magnesium zinc oxide MgZnO2 (R3m); SevenNet-0 (machine-learned potential); formation enthalpy -2.06 eV/atom
GaBN2 (P3m1), neutral B vacancy, 36-atom cell; LDA (remark: doubtful: the moment doesn't fit the electron count, so bands are partly filled on this k-mesh); computed maximum gap around the Fermi energy 3.118 eV; computed occupied-unoccupied gap 0.000 eV
lithium gold phosphide Li2AuP (P63/mmc); GGA-PBE; lattice parameter a 4.294 Å; length of lattice vector c 7.795 Å
intermetallic CaCu5 (P6/mmm), neutral native copper interstitial, copper-rich, 36 atoms/cell; GGA-PBE; formation energy E_f 1.13 eV
indium gallium aluminum nitride InGaAlN3 (P3m1), (11-20) slab, slab thickness = 8.2 Å; HSE06@PBE; EA 4.21 eV
aluminum antimonide AlSb (F-43m), neutral native aluminum interstitial, supercell of 54 atoms; GGA-PBEsol; max. displacement of host atoms 0.075 Å
HfO2 (P42/nmc), (100) surface, 9.0 Å film; r²SCAN (remark: doubtful: it includes the strain energy of another functional's geometry); γ_surf 1.79 J/m²
TiAlO3 (R3c), (11-20) surface, 9.9 Å film; GGA-PBEsol; γ_surf 1.55 J/m²
titanium niobium oxide TiNbO4 (I-4m2), (100) slab, slab thickness = 3.9 Å; GGA-PBEsol; γ_surf 0.61 J/m²
SbAsP2 (P1); PBE+D3(BJ); mean atomic volume 21.2 Å³ per atom
Si3Ge (P-4m2); PET-MAD-S 1.6 (machine-learned potential); mean atomic volume 20.8 Å³ per atom
magnesium zinc oxide MgZn2O3 (Imm2), (010) slab, slab thickness = 19.6 Å; HSE06@PBE; computed energy band gap 3.17 eV; vs experimental value: MgZn2O3 (alloy, P63mc): band gap = 3.99 eV (film, optical transmission)
LiFeSSe(11-20) (P3m1), slab thickness = 5.3 Å; LDA (remark: doubtful); DOS within ~0.2 eV of E_F 1.277 states/eV per atom
CrB-type CaSi(001) (Cmcm), slab thickness = 7.7 Å; PET-OMat-S (machine-learned potential); γ_surf 0.84 J/m²
chalcopyrite AgInSe2, neutral indium vacancy defect, supercell of 32 atoms; GGA-PBEsol; computed occupied-unoccupied gap 0.000 eV
gallium aluminum antimonide GaAl2Sb3 (P3m1), neutral antimony vacancy defect (next to 4 Al), supercell of 24 atoms; GGA-PBEsol; computed occupied-unoccupied gap 0.000 eV
Ge7C(11-20) (P3m1), slab thickness = 7.6 Å; GGA-PBEsol; average nearest-neighbour interatomic distance 2.264 Å; geometric slab thickness excluding atomic radii 6.829 Å; minimum nearest-neighbour distance 1.886 Å
In2B (Pnnm), (001) surface, 5.7 Å film; GGA-PBE; average nearest-neighbour interatomic distance 2.301 Å; geometric slab thickness excluding atomic radii 3.868 Å; minimum nearest-neighbour distance 2.230 Å
YHg (Pm-3m), neutral O interstitial, 32-atom cell, Y-rich; LDA (remark: doubtful: it includes the strain energy of another functional's geometry); formation energy E_f -4.41 eV
NbWSi4 (C2/m); GGA-PBE; mean atomic volume 14.2 Å³ per atom
ZrTaC2 (P4/mmm); GGA-PBEsol; D_calc 10.47 g/cm^3; average nearest-neighbour interatomic distance 2.263 Å; avg. distance from Ta to its 6 NNs 2.273 Å; avg. distance from Zr to its 6 NNs 2.273 Å
BiSb5Te6 (P3m1), tin substitutional on antimony (site 3 of 5), on 1 of 15 sublattice sites; PET-OMAD-S+D3(BJ) (machine-learned potential); substitutional energy -0.45 eV
beta-Sn3N4(0001), slab thickness = 8.7 Å; GGA-PBE; average nearest-neighbour interatomic distance 2.026 Å; geometric slab thickness excluding atomic radii 7.688 Å; minimum nearest-neighbour distance 1.967 Å
intermetallic Fe2PtNi (Pmmm); PET-OMat-S (machine-learned potential); VRH shear modulus G 84.33 GPa; Young's modulus E in the Hill approximation 218.4 GPa; Poisson's ratio from the Hill-averaged bulk and shear moduli 0.295; longitudinal sound speed in the polycrystalline material 4.918 km/s; polycrystalline shear wave velocity 2.653 km/s; elastic Debye temperature θ_D 378.3 K
Al3InPAs3 (Amm2), neutral arsenic-on-indium antisite, supercell of 32 atoms; HSEsol; computed maximum gap around the Fermi energy 0.638 eV; computed occupied-unoccupied gap 0.638 eV
SbNi2AlO6 (R3), Zn substituting for Al, 1 in 4; LDA (remark: doubtful: it includes the strain energy of another functional's geometry); substitutional energy 4.28 eV
AuCu3-type LaBi3; vdW-DF2; DOS within ~0.2 eV of E_F 0.661 states/eV per atom; mean magnitude of the group velocity on the Fermi surface 6.923 10⁵ m/s
copper gallium aluminum oxide Cu2GaAlO4 (P-3m1), (0001) biaxial strain, ε_∥ = -3%; r2SCANh; computed maximum gap around the Fermi energy 2.652 eV; computed occupied-unoccupied gap 2.652 eV; vs experimental value: unstrained CuAl0.5Ga0.5O2 (alloy, R-3m): band gap = 2.84 eV (optical absorption)
beta-GaSe (P63/mmc), sheet, 1-layer; HSE06@PBE; ionization energy 6.23 eV; vs experimental value: GaSe (P-6m2): ionisation energy = 5.4 eV (ultraviolet photoemission in ultrahigh vacuum)
RbSbF6(11-20) (R-3), slab thickness = 15.5 Å; HSEsol; computed energy band gap 7.52 eV
RuPdGe2 (P21), (100) surface, 9.8 Å film; PET-OMat-S (machine-learned potential); γ_surf 0.88 J/m²
yttrium niobium oxide YNbO4 (P2/c), (001) slab, slab thickness = 10.5 Å; WC; EA 3.69 eV